r²SCAN+rVV10 gives PbAuF5 in C2/c, no. 15 a formation energy of -1.8 eV per atom. r²SCAN predicts that BaCuAuO4 in C2/m, no. 12 has a formation energy of -1.3 eV per atom. r²SCAN gives Bi4WMoO12 in P2_1, no. 4 a formation energy of -1.8 eV per atom. r²SCAN+rVV10 predicts that Ga2PSe in P6_3/mmc, no. 194 has a formation energy of -0.6 eV per atom. r²SCAN predicts that Hf3Ti2NbN6 in C2/m, no. 12 has a formation energy of -1.8 eV per atom. r²SCAN gives Ga3AsS3 in Pmm2, no. 25 a formation energy of -0.7 eV per atom. r²SCAN gives CrTiTaO6 in P42nm a formation energy of -3.0 eV per atom. r²SCAN gives Mn3Al4Ge2 in Immm, no. 71 a formation energy of -0.1 eV per atom. r²SCAN+rVV10 gives copper chromium disulfide (CuCrS2) in P3m1, no. 156 a formation energy of -0.7 eV per atom. r²SCAN+rVV10 predicts that Mo4Te5Se3 in Pm has a formation energy of -0.5 eV per atom. r²SCAN predicts that LiCu in Pm-3m, no. 221 has a formation energy of 0.1 eV per atom. r²SCAN predicts that PtGa in P6_3/mmc, no. 194 has a formation energy of -0.7 eV per atom. Experiment gives PtGa (P213) a formation enthalpy of -115 kJ/mol, or -0.594 eV per atom (give or take 0.024, by direct synthesis calorimetry). r²SCAN+rVV10 predicts that Nb6PbTe in P4/nmm, no. 129 has a formation energy of -0.1 eV per atom. r²SCAN predicts that Cu5Be7 in R-3m, no. 166 has a formation energy of -0.1 eV per atom. r²SCANh predicts that TiTaO3N in P2_1/c, no. 14 has a formation energy of -2.7 eV per atom. r²SCAN+rVV10 predicts that NaCd2AlTe4 in Pmn2_1, no. 31 has a formation energy of -0.6 eV per atom. r²SCAN gives TlRh5S8 in C2/m, no. 12 a formation energy of -0.6 eV per atom. PBEsol gives Ca4Pb2Bi in I-42d, no. 122 a formation energy of -0.6 eV per atom. r²SCAN+rVV10 gives CsDySiS4 in P2_12_12_1, no. 19 a formation energy of -1.7 eV per atom. r²SCAN gives UNiC2 in P4/nmm, no. 129 a formation energy of -0.2 eV per atom. r²SCAN predicts that defect pyrochlore TlTaO3 has a formation energy of -2.5 eV per atom. r²SCAN gives HfZr2N4 in Fd-3m, no. 227 a formation energy of -1.8 eV per atom. r²SCAN gives TaAlB4 in P6/mmm, no. 191 a formation energy of -0.4 eV per atom. HSE06 gives CsCd2InTe4 in P3121 a formation energy of -0.7 eV per atom. r²SCAN+rVV10 gives Ba3Sn2O5S2 in P4/mmm a formation energy of -2.4 eV per atom. PBEsol predicts that calcium digermanide (CaGe2) in I4_1/amd, no. 141 has a formation energy of -0.4 eV per atom. HSEsol predicts that LiBiS2 in Cmcm, no. 63 has a formation energy of -0.8 eV per atom. r²SCAN predicts that lithium strontium vanadate (LiSrVO4) in I-4, no. 82 has a formation energy of -2.9 eV per atom. HSE06 gives Mg2In2O5 in Cmcm, no. 63 a formation energy of -2.1 eV per atom. r²SCAN predicts that Ca3Ag4I10 in P-1, no. 2 has a formation energy of -1.1 eV per atom. r²SCAN+U gives Tl2VO3 in Pm, no. 6 a formation energy of -1.7 eV per atom. r²SCAN predicts that Al2Ge2O7 in P2/m, no. 10 has a formation energy of -2.5 eV per atom.